GeSi2O6 (space group C2) (+1.6% biaxial strain in the (100) plane) was studied in GGA-PBEsol, where its lattice constant a equals 8.599 Å, its lattice constant b equals 5.010 Å, its lattice constant c equals 5.599 Å, its density equals 3.095 g/cm³, its mean distance to the nearest neighbour equals 1.640 Å and its shortest distance from Ge to its first shell of neighbours equals 1.740 Å.

Within GGA-PBEsol, CdZnS2 (space group P3m1) is found to have a bulk modulus of 67 GPa.

NbV4Ni4P4 (space group I4/m) was studied in GGA-PBE, where its largest spin moment on one atom equals 0.000 μB.

Ta3GeO8 (space group I-42m) was studied in GGA-PBEsol, where its volume equals 11.0 Å³ per atom.

Mo3CrN4 (space group C2/m) (+0.5% uniaxial strain along [0001]) was studied in HSE, where its calculated band gap equals 0.00 eV.

Within r²SCAN, cadmium metastannate (space group R32) (+3% biaxial strain in the (0001) plane) (remark: without LO-TO splitting) is found to have a highest zone-center phonon frequency of 608 cm⁻¹.

Within revPBE, bcc bismuth is found to have a density of states within about 0.2 eV of the Fermi level of 0.690 states/eV per atom and a mean Fermi velocity of 12.96 10⁵ m/s.

Within r²SCAN, Hf3GeO8 (space group Cm) (remark: doubtful: it includes the strain energy of another functional's geometry) is found to have a formation energy of -3.26 eV per atom.

Experimentally, unstrained SiC (F-43m) has a volume of 10.35 Å³/atom (diffraction). 3C-silicon carbide (+0.75% biaxial strain in the (110) plane) was studied in PET-OMAD-S (machine-learned potential), where its volume equals 10.5 Å³ per atom.

Within r²SCAN, Si5C3 (space group Cm) (-1.6% biaxial strain in the (001) plane) is found to have a volume of 12.4 Å³ per atom.

Within PBE0@PBE, InGaPAs (space group P3m1) is found to have a calculated band gap of 1.74 eV.

Within GGA-PBE, MgCdZn2S4 (space group Pm) (-1.5% biaxial strain in the (001) plane) is found to have a calculated smallest direct gap of 1.907 eV.